{"compound": "ordered W0.25Mo0.75S2", "space_group": "#25", "system": "ε_biax = +2% in the (010) plane", "method": "rSCAN", "directionally averaged hole effective mass (harmonic mean) [m_0]": 0.661}
{"compound": "aluminum orthoarsenate (AlAsO4)", "space_group": "#154", "system": "constrained to the AlPO4 lattice", "method": "PBEsol", "static relative permittivity": 5.5}
{"compound": "ordered Ge0.375Si0.625", "space_group": "#35", "system": "under 4 GPa pressure", "method": "GW (G0W0@PBE)", "calculated lowest direct band-gap energy E_dir [eV]": 0.746}
{"compound": "antimony(III) iodide (SbI3)", "system": "2D sheet", "method": "PBEsol", "lowest optical-branch frequency at the BZ center (negative for an imaginary mode) [cm^-1]": 28.40}
{"compound": "L12 Pt3Fe", "method": "CHGNet 0.3.0 (machine-learned potential)", "volume [A^3/atom]": 14.7, "expt.": "volume = 14.42 Å³/atom (diffraction)"}
{"compound": "PTaO4", "space_group": "#65", "method": "PBE", "density [g/cm³]": 6.684, "mean NN distance [Å]": 2.007, "length of lattice vector a [Å]": 6.606, "lattice constant b [Å]": 6.790, "c lattice constant [Å]": 3.056, "avg. NN distance at the P site (6 neighbors) [Å]": 2.030}
{"compound": "BaLaCu2O6", "space_group": "#123", "method": "PBE", "G_VRH [GPa]": 73.23, "Young's modulus (Voigt–Reuss–Hill average) [GPa]": 187.6, "elastic modulus C11 [GPa]": 239.3, "elastic modulus C12 [GPa]": 98.57, "elastic modulus C13 [GPa]": 91.86, "elastic modulus C33 [GPa]": 239.7}
{"compound": "CuGaSSe", "space_group": "#25", "method": "PET-MAD-S 1.6 (machine-learned potential)", "lowest optical-branch frequency at the BZ center (negative for an imaginary mode) [cm^-1]": 74.00}
{"compound": "PtNiCo2", "space_group": "#12", "method": "EAM (force field)", "lowest optical-branch frequency at the BZ center (negative for an imaginary mode) [cm^-1]": 105.0}
{"compound": "PbNbO3", "space_group": "#221", "system": "ε_biax = -3.6% in the (001) plane", "method": "PBEsol", "density [g/cm³]": 9.178, "mean NN distance [Å]": 2.134, "shortest O nearest-neighbour distance [Å]": 1.947, "distance from oxygen to the furthest atom in its first coordination sphere [Å]": 2.077, "out-of-plane strain normal to (001) [%]": 2.868}
{"compound": "MoSeTe", "system": "2D sheet", "method": "PBEsol", "average two-dimensional elastic modulus E_2D [N/m]": 100.9}
{"compound": "In2AlSbAs2", "space_group": "#8", "method": "TPSS", "volume [A^3/atom]": 29.0}
{"compound": "CoPdNi2", "space_group": "#12", "system": "uniaxial strain ε = +1% along [100]", "method": "EAM (force field)", "energy relative to the unstrained structure [meV per atom]": 0.700, "σ_uniaxial (tensile > 0) [GPa]": 1.839}
{"compound": "strontium aluminum tantalate (Sr2AlTaO6)", "space_group": "#123", "method": "PBEsol", "density [g/cm³]": 6.627, "mean NN distance [Å]": 2.079, "length of lattice vector a [Å]": 3.924, "c lattice constant [Å]": 7.795, "avg. NN distance at the Sr site (12 neighbors) [Å]": 2.777}
{"compound": "rubidium fluoride (RbF)", "space_group": "#225", "method": "MACE-MPA-0+D3(BJ) (machine-learned potential)", "isotropic aggregate V_P [km s⁻¹]": 3.370, "transverse sound velocity v_t of the polycrystalline aggregate [km s⁻¹]": 1.869, "Debye temperature derived from elastic moduli [K]": 219.9, "expt.": "longitudinal speed of sound = 3.416 km/s (rock salt, 295 K, Hill average of single-crystal constants, ultrasonic pulse), transverse speed of sound = 1.82 km/s (rock salt, polycrystal), Debye temperature = 228 K"}
{"compound": "hexagonal lanthanum sesquioxide", "system": "+2% [0001] uniaxial strain, lateral dimensions fixed", "method": "PBE", "calculated band-gap energy [eV]": 3.85, "expt.": "unstrained La2O3 (P-3m1): band gap = 5.5 eV (optical edge)"}
{"compound": "calcium hydride chloride (CaHCl)", "space_group": "#129", "system": "constrained to the SrHCl lattice", "method": "PBEsol", "calculated band-gap energy [eV]": 3.92}
{"compound": "Mo2SiGe3", "space_group": "Pm", "method": "PBEsol", "ΔH_f [eV per atom]": -0.31}
{"compound": "LiHS", "space_group": "Pmc21", "system": "-2% uniaxial strain along [010]", "method": "PBEsol", "distance from hydrogen to the furthest atom in its first coordination sphere [Å]": 1.359, "average transverse strain [%]": 0.367}
{"compound": "MnFeNi6", "space_group": "P4/mmm", "system": "+2% biaxial strain in the (001) plane", "method": "RPBE", "net magnetic moment μ [Bohr magnetons per atom]": 1.27}
{"compound": "TaMo3S8", "space_group": "#187", "method": "LDA", "remark": "doubtful: it includes the strain energy of another functional's geometry", "ΔH_f [eV per atom]": -1.21}
{"compound": "wurtzite CdS", "space_group": "P63mc", "system": "+2% biaxial strain in the (0001) plane", "method": "Stillinger-Weber (force field)", "energy relative to the unstrained structure [meV per atom]": 8.288, "mean biaxial stress (tension positive) [GPa]": 2.602}
{"compound": "ordered Al0.75Ga0.25N", "space_group": "#221", "system": "under 4 GPa pressure", "method": "revPBE", "lowest optical-branch frequency at the BZ center (negative for an imaginary mode) [cm^-1]": 221.7}
{"compound": "ordered Zr0.5Hf0.5O2", "space_group": "#123", "system": "under 5 GPa pressure", "method": "PBE", "volume [A^3/atom]": 10.7}
{"compound": "TaHfC2", "space_group": "#187", "method": "PET-OMAD-S (machine-learned potential)", "lowest optical-branch frequency at the BZ center (negative for an imaginary mode) [cm^-1]": 145.2}
{"compound": "BeHgZn2Te4", "space_group": "#6", "system": "ε_biax = +4.5% in the (001) plane", "method": "PBEsol", "energy relative to the unstrained structure [meV per atom]": 29.48, "mean biaxial stress (tension positive) [GPa]": 3.625}
{"compound": "GeSb2SeTe3", "space_group": "Imm2", "method": "r2SCAN", "volume [A^3/atom]": 31.6}
{"compound": "ordered Cd0.8Zn0.2S", "space_group": "#44", "method": "Stillinger-Weber (force field)", "bulk modulus K [GPa]": 63}
{"compound": "BaSrZr2O6", "space_group": "#65", "method": "PBEsol", "total-energy difference E − E_I-42m [meV per atom]": 9.69}
{"compound": "GaAlO3", "space_group": "#161", "system": "ε_biax = -1.2% in the (0001) plane", "method": "PBEsol", "calculated band-gap energy [eV]": 4.05, "expt.": "GaAlO3 (alloy, R-3c): band gap = 6.45 eV (film, XPS energy-loss onset)"}
{"compound": "CdMnNb2O7", "space_group": "#46", "method": "PBE+U", "maximum local spin moment [Bohr magnetons]": 4.650}
{"compound": "Cs2S3", "space_group": "Cmc21", "system": "+1.8% shear strain between [010] and [001]", "method": "PW91", "directionally averaged hole effective mass (harmonic mean) [m_0]": 3.394, "energy relative to the unstrained structure [meV per atom]": 0.238, "shear stress [GPa]": 0.121}